| compound | space group | case | lab value | functional | result |
|---|---|---|---|---|---|
| Pt<sub>2</sub>TaSeS<sub>4</sub>Te | Cm, monoclinic | - | - | r²SCAN+D3(BJ) | theoretical density 8.004 g cm⁻³; mean nearest-neighbour (NN) spacing 2.425 Å; b-axis length 3.532 Å; cell length c 8.349 Å; lattice angle β of the conventional cell 105.0 degrees; mean bond length at the Se site for 3-fold coordination 2.555 Å |
| AlMg<sub>3</sub>ScO<sub>6</sub> | R3m, rhombohedral | - | - | r2SCAN meta-GGA | theoretical density 3.263 g cm⁻³; mean nearest-neighbour (NN) spacing 1.939 Å; a-axis length 3.248 Å; cell length c 40.24 Å; average of the 4 shortest interatomic distances from the Mg site 1.964 Å |
| LaAsS<sub>2</sub> | Cm, monoclinic | - | - | DFT (PBEsol) | theoretical density 3.960 g cm⁻³; mean nearest-neighbour (NN) spacing 2.536 Å; a-axis length 15.48 Å; b-axis length 4.139 Å; cell length c 7.472 Å; lattice angle β of the conventional cell 103.2 degrees |
| Al<sub>2</sub>Co<sub>3</sub>Ge<sub>2</sub> | Immm, orthorhombic | - | - | r2SCAN meta-GGA | theoretical density 7.037 g cm⁻³; mean nearest-neighbour (NN) spacing 2.378 Å; a-axis length 3.862 Å; b-axis length 3.993 Å; cell length c 11.51 Å; average of the 12 shortest interatomic distances from the Al site 2.632 Å |
| GaAl<sub>2</sub>Zn<sub>9</sub> | P-1, triclinic | - | - | DFT (PBEsol) | theoretical density 6.626 g cm⁻³; mean nearest-neighbour (NN) spacing 2.627 Å; a-axis length 5.438 Å; b-axis length 6.189 Å; cell length c 6.200 Å; mean bond length at the Al site for 12-fold coordination 2.762 Å |
| CsCl-type AlRh | - | -2% [110] uniaxial strain | unstrained AlRh (Pm-3m): density 8.1 g/cm³ (X-ray) | r2SCAN meta-GGA | theoretical density 8.236 g cm⁻³; mean nearest-neighbour (NN) spacing 2.552 Å; d<sub>min</sub>(Rh–first shell) 2.552 Å; first-shell Rh bond distance (max.) 2.592 Å; strain averaged over the two transverse directions 0.598 % |
| AlGa<sub>6</sub>Sb<sub>7</sub> | I-4m2, tetragonal | - | - | r2SCAN meta-GGA | theoretical density 5.320 g cm⁻³; mean nearest-neighbour (NN) spacing 2.658 Å; a-axis length 4.347 Å; cell length c 42.87 Å; average of the 4 shortest interatomic distances from the Sb site 2.659 Å |
| VTa<sub>4</sub>N<sub>5</sub> | P-6m2, hexagonal | - | - | r2SCAN meta-GGA | theoretical density 13.53 g cm⁻³; mean nearest-neighbour (NN) spacing 2.187 Å; a-axis length 2.907 Å; cell length c 14.17 Å; average of the 6 shortest interatomic distances from the V site 2.128 Å |
| Pt2SnPb | P-6m2 | - | - | r2SCAN meta-GGA | theoretical density 13.99 g cm⁻³; mean nearest-neighbour (NN) spacing 2.745 Å; mean bond length at the Sn site for 6-fold coordination 2.783 Å; mean bond length at the Pb site for 6-fold coordination 2.815 Å |
| CuK<sub>2</sub>RbSe<sub>2</sub> | I4/mmm, tetragonal | - | - | DFT (PBEsol) | theoretical density 2.853 g cm⁻³; mean nearest-neighbour (NN) spacing 2.794 Å; a-axis length 5.323 Å; cell length c 15.82 Å; average of the 4 shortest interatomic distances from the K site 3.182 Å |
| β-HgS | F-43m | +1% uniaxial strain along [001] | unstrained HgS (β (black), F-43m): density 7.73 g/cm³ (powder) | r2SCAN meta-GGA | theoretical density 7.408 g cm⁻³; mean nearest-neighbour (NN) spacing 2.568 Å; d<sub>min</sub>(Hg–first shell) 2.568 Å; first-shell Hg bond distance (max.) 2.568 Å; strain averaged over the two transverse directions -0.441 % |
| AlIn<sub>5</sub>P<sub>6</sub> | Pmm2, orthorhombic | - | - | r2SCAN meta-GGA | theoretical density 4.393 g cm⁻³; mean nearest-neighbour (NN) spacing 2.492 Å; a-axis length 4.123 Å; b-axis length 12.39 Å; cell length c 5.825 Å; average of the 4 shortest interatomic distances from the P site 2.527 Å |
| In<sub>2</sub>Cu<sub>2</sub>Sr | I4/mmm, tetragonal | - | - | DFT (PBEsol) | theoretical density 6.884 g cm⁻³; mean nearest-neighbour (NN) spacing 2.718 Å; a-axis length 4.383 Å; cell length c 11.16 Å; average of the 5 shortest interatomic distances from the Cu site 2.645 Å |
| SnIn<sub>2</sub>Si<sub>3</sub>O<sub>11</sub> | P1, triclinic | - | - | r²SCAN+D3(BJ) | theoretical density 4.255 g cm⁻³; mean nearest-neighbour (NN) spacing 1.746 Å; a-axis length 5.332 Å; b-axis length 5.333 Å; cell length c 9.344 Å; average of the 5 shortest interatomic distances from the In site 2.101 Å |
| PdAg | I4<sub>1</sub>/amd, tetragonal | - | - | r2SCAN meta-GGA | theoretical density 11.12 g cm⁻³; mean nearest-neighbour (NN) spacing 2.826 Å; a-axis length 4.006 Å; cell length c 7.975 Å; average of the 12 shortest interatomic distances from the Ag site 2.828 Å |
| Au<sub>2</sub>SrSi<sub>2</sub> | I4/mmm, tetragonal | - | a = 4.37, c = 10.14 Å (single crystal, single-crystal X-ray diffraction) | r2SCAN meta-GGA | theoretical density 9.000 g cm⁻³; mean nearest-neighbour (NN) spacing 2.656 Å; a-axis length 4.427 Å; cell length c 10.13 Å; average of the 16 shortest interatomic distances from the Sr site 3.355 Å |